WC gives tetragonal La₂RuVO₆ in P4/mmm, no. 123 (under 2.5 GPa) (remark: doubtful) a DOS within ~0.2 eV of EF of 0.493 states/eV per atom and a maximum local spin moment of 1.230 μ_B.
PET-OMat-S (machine-learned potential) gives orthorhombic NdGeSi in Imma, no. 74 ((001) biaxial strain, ε = -1.5%) (remark: doubtful: it relaxed to a cell whose proportions differ from the given one's by over 8%) an energy difference ΔE with respect to the unstrained lattice of 2.519 meV per atom and an avg. in-plane stress (+ = tension) of -1.337 GPa.
GFN1-xTB (tight binding) predicts that zinc-blende CuCl in F-43m, no. 216 ((110) biaxial strain, ε = -1.5%) has an energy difference ΔE with respect to the unstrained lattice of 2.028 meV per atom and an avg. in-plane stress (+ = tension) of -1.043 GPa.
DFT-PBE predicts that orthorhombic RhCoAs in Pnma, no. 62 (+3.6% axial strain along [010] at fixed cross-section) has a net magnetic moment μ of 0.2 μB per atom.
DFT-PBE predicts that orthorhombic Co₃Al₂GeO₈ in Imm2, no. 44 has a net magnetic moment μ of 0.1 μB per atom.
DFT-PBE gives GaAlO3 in R3c (+1.6% biaxial strain in the (0001) plane) an effective mass of electrons of 0.30 m0.
DFT (r2SCAN) predicts that orthorhombic Na₃SbAs₂Cl₂ in Fmm2, no. 42 (under 4.5 GPa) (remark: doubtful) has a DOS within ~0.2 eV of EF of 0.288 states/eV per atom.
PET-OMAD-S (machine-learned potential) gives simple cubic Sb (under 6 GPa) a V/N of 26 Å³/atom. Experiment gives Sb (Pm-3m) at ambient pressure a volume of 31.55 Å³/atom (diffraction).
SevenNet-0 (machine-learned potential) gives monoclinic ordered InP₀.₃₇₅As₀.₆₂₅ in Pm, no. 6 (Pm ordering, 42% unlike pairs) a ΔHf of -0.2 eV atom⁻¹.
vdW-DF-C09 gives GaSe in Fm-3m a ΔHf of -0.5 eV atom⁻¹. As measured, GaSe (phase not stated) has a formation enthalpy of -38 kcal/mol (298 K).
DFT-PBE gives wurtzite GaN in P63mc (+3.6% shear strain between [0001] and [11-20]) a static dielectric constant ε0 of 11. Measurements on unstrained GaN (P63mc) find a static permittivity of 9.3.
DFT (r2SCAN) gives orthorhombic AuCuSn₈ in C222, no. 21 a V/N of 25 Å³/atom.
DFT-PBEsol gives TiTaO4 in R-3m a net magnetic moment μ of 0.2 μB per atom.
PET-OMat-S (machine-learned potential) predicts that tetragonal HfNbO₄ in P-4m2, no. 115 (+1.5% axial strain in the [100] direction) has a V/N of 11 Å³/atom.
DFT-PBE predicts that tetragonal Hf₂VN₃ in I4/mmm, no. 139 (fixed Hf₂ZrN₃ cell) has a net magnetic moment μ of 0.3 μB per atom.
PET-MAD-S 1.6 (machine-learned potential) gives monoclinic Zr₂CN in C2/m, no. 12 ((001) biaxial strain, ε = +2.4%) a V/N of 13 Å³/atom.